Computed values

When Ba2CuF6 (space group Cmce) is calculated with DFT-PBEsol, the net magnetic moment is 0.1 μB per atom.

When B-site Co (Co_B) in zinc-blende boron nitride (1 in 27) is calculated with DFT-r2SCAN, the lattice constant a is 3.642 Å, the mean distance from the doped site to its 4 nearest neighbours is 1.779 Å and the change in volume per atom is 2.717 %.

We ran r2SCAN+rVV10 on the neutral O vacancy (V_O) (site 1 of 4) in ScInGe2O7 (space group C2) (33-atom cell, from the pure elements) and found that its formation energy is 3.9 eV.

We ran PET-OMat-S (machine-learned potential) on Fe3CoPtNi (space group P4mm) and found that its elastic constant C44 is 104.2 GPa, its Poisson's ratio (Hill average) is 0.337, its longitudinal speed of sound in a polycrystal is 5.050 km/s, its transverse speed of sound in a polycrystal is 2.504 km/s and its elastic Debye temperature is 362.4 K.

We ran DFT-r2SCAN on ScTiCo2 (space group P4/mmm) (remark: doubtful) and found that its formation energy is -0.4 eV per atom.

When Co2TeO3Cl2 (space group P21/m) is calculated with N12, the net magnetic moment is 0.8 μB per atom.

When a sheet of PdSe6I2 (space group P-1) (1 layer) is calculated with r2SCAN+D3(BJ), the ionization potential is 5.7 eV.

We ran DFT-HSE06 on the (11-20) Nb3VN4 surface (space group P3m1) (7.8 Å film) and found that its work function is 3.8 eV.

We ran DFT-r2SCAN on Pd2Pt6Si (space group Immm) and found that its mean distance from Pt to its 12 nearest neighbours is 2.763 Å.

We ran PET-OMAD-S (machine-learned potential) on a neutral Ir vacancy in Ti3Ir (space group Fm-3m) (32-atom cell, Ir-rich) and found that its formation energy is 5.0 eV.

We ran rev-vdW-DF2 on the (1 0 0) Mg2TaN3 surface (space group Cmc21) (5.1 Å film) and found that its calculated smallest direct gap is 2.504 eV.

We ran DFT-HSE06 on In-site Si (Si_In) (6-fold site) in barium indate (space group Ima2) (1 in 8) and found that its calculated widest gap near the Fermi level is 1.808 eV and its calculated gap between filled and empty levels is 0.000 eV. As measured, Ba2In2O5 (Ima2) has an optical gap of 2.94 eV (at an unstated temperature, by diffuse reflectance spectroscopy, on a polycrystal).